DFT results

Compound, Space group, System, Functional, Remark, Result, observed
monoclinic Y3Ru2Zn4, "C2/m, No. 12", under biaxial strain of +1% in the (001) plane, HSEsol, -, electronic DOS in a window of about ±0.2 eV centered on the Fermi energy 0.428 states/eV per atom; strain-induced change in total energy 1.333 meV/atom; average in-plane stress (tensile positive) 1.106 GPa, -
hexagonal Ta6PtAl2, "P-62m, No. 189", -, r²SCAN, -, electronic DOS in a window of about ±0.2 eV centered on the Fermi energy 0.453 states/eV per atom, -
rhombohedral Fe3C (triiron carbide), "R-3c, No. 167", "two-up, one-down spin sequence", PBEsol+SOC, -, electronic DOS in a window of about ±0.2 eV centered on the Fermi energy 1.186 states/eV per atom; highest spin moment of any atom 1.669 Bohr magnetons; maximum absolute site-resolved orbital moment m_orb 0.047 Bohr magnetons; energy relative to the FM-initialized state 89.94 meV per Fe atom, -
trigonal AuIn2SnBi, "P3m1, No. 156", under biaxial strain of -1.5% in the (0001) plane, r2SCAN+rVV10, -, electronic DOS in a window of about ±0.2 eV centered on the Fermi energy 0.488 states/eV per atom, -
β-WB, Cmcm, +1.6% uniaxial strain along [010], LDA, -, electronic DOS in a window of about ±0.2 eV centered on the Fermi energy 0.420 states/eV per atom; Fermi velocity averaged over the Fermi surface 6.453 10⁵ m/s, -
rhombohedral Mn2CrSiS6, "R3, No. 146", -, r²SCAN, -, electronic DOS in a window of about ±0.2 eV centered on the Fermi energy 0.299 states/eV per atom; near-E_F spin polarization 92.91 %; highest spin moment of any atom 4.199 Bohr magnetons, -
monoclinic HfNb4, "C2/m, No. 12", -, vdW-DF2, -, electronic DOS in a window of about ±0.2 eV centered on the Fermi energy 1.553 states/eV per atom, -
Hf4ZrN4, I4/m, -0.5% biaxial strain in the (001) plane, r²SCAN, "doubtful: the average over energy may be far from the value at the Fermi level itself, and can even change the other way", electronic DOS in a window of about ±0.2 eV centered on the Fermi energy 0.427 states/eV per atom, -
Fe2Ru4InGa, P4/mmm, -, LDA, -, electronic DOS in a window of about ±0.2 eV centered on the Fermi energy 0.948 states/eV per atom; near-E_F spin polarization 37.53 %; highest spin moment of any atom 2.792 Bohr magnetons, -
tetragonal Cd4HgO5, "I4/m, No. 87", -, LDA (VWN), -, electronic DOS in a window of about ±0.2 eV centered on the Fermi energy 0.177 states/eV per atom, -
rhombohedral ZrRh4Ga3, "R-3m, No. 166", under biaxial strain of -2% in the (0001) plane, r²SCAN, -, electronic DOS in a window of about ±0.2 eV centered on the Fermi energy 0.483 states/eV per atom; strain-induced change in total energy 11.07 meV/atom; average in-plane stress (tensile positive) -5.909 GPa, -
tetragonal WCu4, "I4/m, No. 87", -, HISS, -, electronic DOS in a window of about ±0.2 eV centered on the Fermi energy 0.400 states/eV per atom, -
orthorhombic CrIr2, "Cmcm, No. 63", -, HSE06, -, electronic DOS in a window of about ±0.2 eV centered on the Fermi energy 0.553 states/eV per atom, -
tetragonal MgPt4PdSb, "P4/mmm, No. 123", under biaxial strain of +0.75% in the (001) plane, HSE06, -, electronic DOS in a window of about ±0.2 eV centered on the Fermi energy 0.259 states/eV per atom, -
orthorhombic Fe5In, "Cmmm, No. 65", -, HISS, "doubtful: the run may have ended in a false, metastable or unconverged electronic or spin state", electronic DOS in a window of about ±0.2 eV centered on the Fermi energy 0.365 states/eV per atom; near-E_F spin polarization -35.54 %; highest spin moment of any atom 3.237 Bohr magnetons, -
rhombohedral MgLa4Ag2Zn, "R-3m, No. 166", "uniaxial ε_[0001] = +1%, ε_⊥ = 0", r²SCAN, -, electronic DOS in a window of about ±0.2 eV centered on the Fermi energy 1.046 states/eV per atom; strain-induced change in total energy 0.680 meV/atom; uniaxial normal stress (compression negative) 0.766 GPa, -
tetragonal SrAg4Ge3, "P4/mmm, No. 123", -, HSE12s+SOC, -, electronic DOS in a window of about ±0.2 eV centered on the Fermi energy 0.314 states/eV per atom, -
orthorhombic CoRhAs2, "Pmn2_1, No. 31", -, LDA, -, electronic DOS in a window of about ±0.2 eV centered on the Fermi energy 0.624 states/eV per atom, -
tetragonal LaNiAs2, "P4/nmm, No. 129", under biaxial strain of -1% in the (001) plane, r²SCAN, -, electronic DOS in a window of about ±0.2 eV centered on the Fermi energy 0.726 states/eV per atom; strain-induced change in total energy 1.336 meV/atom; average in-plane stress (tensile positive) -1.054 GPa, -
tetragonal Pr2ZnSi, "P4/mmm, No. 123", -, HSE06, doubtful, electronic DOS in a window of about ±0.2 eV centered on the Fermi energy 0.483 states/eV per atom, -
monoclinic YbPt5, "Cm, No. 8", under biaxial strain of -2% in the (001) plane, r²SCAN, -, electronic DOS in a window of about ±0.2 eV centered on the Fermi energy 0.769 states/eV per atom, -
tetragonal CuSnSb2, "I-42d, No. 122", at 1.5 GPa, r²SCAN, -, electronic DOS in a window of about ±0.2 eV centered on the Fermi energy 0.494 states/eV per atom, -
tetragonal Ba4Rh2Au2CN, "I4/mmm, No. 139", -, r²SCAN, -, electronic DOS in a window of about ±0.2 eV centered on the Fermi energy 0.315 states/eV per atom; polycrystalline shear modulus in the Voigt-Reuss-Hill approximation 26.80 GPa; Young's modulus (Voigt–Reuss–Hill average) 70.20 GPa; elastic stiffness constant C11 82.66 GPa; elastic stiffness constant C12 44.37 GPa; elastic stiffness constant C13 25.45 GPa, -
tetragonal U2Pd2Sn, "P4/mbm, No. 127", -, BLYP, -, electronic DOS in a window of about ±0.2 eV centered on the Fermi energy 2.678 states/eV per atom; near-E_F spin polarization 72.41 %; highest spin moment of any atom 2.087 Bohr magnetons, "ordered moment = 2 μB (for U, 10 K, neutron diffraction)"